Computed values

GeSi5N8 in Pm, +3% uniaxial strain along [010]; GFN1-xTB (tight binding); hole conductivity effective mass (directional harmonic mean): 1.778 m0; E_strained − E_unstrained: 9.637 meV per atom; uniaxial stress (tension positive): 8.842 GPa
InSe (indium monoselenide) in I4/mcm, -3% axial strain in the [001] direction; LAK; calculated lowest direct bandgap: 0.385 eV [expt.: unstrained InSe (rhombohedral, R3m): smallest direct gap = 1.35 eV]
Al3As3In2P2 in R3m; HSE06+D3(BJ); calculated bandgap energy: 1.61 eV
Gd2O2S (gadolinium oxysulfide) in P-3m1, lattice parameters set to Lu2O2S values; PBE; magnetization M: 2.80 μB/atom
InCl3 (indium(III) chloride), two-dimensional structure; r2SCANh; calculated bandgap energy: 5.16 eV
Ge2HfO8Zr in C2/m, lattice parameters set to HfZrTi2O8 values; vdW-DF2; calculated bandgap energy: 1.27 eV
GePdPtSi in P21/m, +0.5% biaxial strain parallel to (001); PBE; density of states N(E) averaged over approximately EF ± 0.2 eV: 0.281 states/eV per atom; E_strained − E_unstrained: 0.408 meV per atom; avg. in-plane stress (+ = tension): 0.934 GPa
YHf2Ta in Pmm2, on the lattice of YHf2V; optB88-vdW; density of states N(E) averaged over approximately EF ± 0.2 eV: 1.058 states/eV per atom; avg. Fermi velocity vF: 2.598 10⁵ m/s
Cd2MgO6Zn3 in Cm, -1% biaxial strain parallel to (100); PBE; electron band mass: 0.13 m0
ordered AlP0.5As0.5 in Pmn21; GFN1-xTB (tight binding); Voigt–Reuss–Hill shear modulus: 33.15 GPa; Young's modulus (Voigt–Reuss–Hill average): 85.69 GPa; Voigt-Reuss-Hill Poisson ratio ν_VRH: 0.292; empirically predicted hardness HV: 5.006 GPa; longitudinal sound speed in the polycrystalline material: 6.041 km/s; transverse sound velocity vt of the polycrystalline aggregate: 3.272 km/s
Na2CdSn in P63/mmc; BLYP; enthalpy of formation: -0.28 eV/atom
cristobalite-like germanium diselenide in I-42d, -0.8% axial strain in the [100] direction; PBEsol; lattice parameter c: 9.684 Å; mass density: 4.782 g cm⁻³; average nearest-neighbour interatomic distance: 2.377 Å; shortest Ge nearest-neighbour distance: 2.377 Å; longest Ge–neighbour distance in the first coordination sphere: 2.377 Å; mean strain normal to the load axis: 0.146 % [expt.: unstrained GeSe2 (I-42d): a = 5.731, c = 9.691 Å (powder X-ray diffraction); unstrained GeSe2 (amorphous): density = 4.16 g/cm³ (293 K)]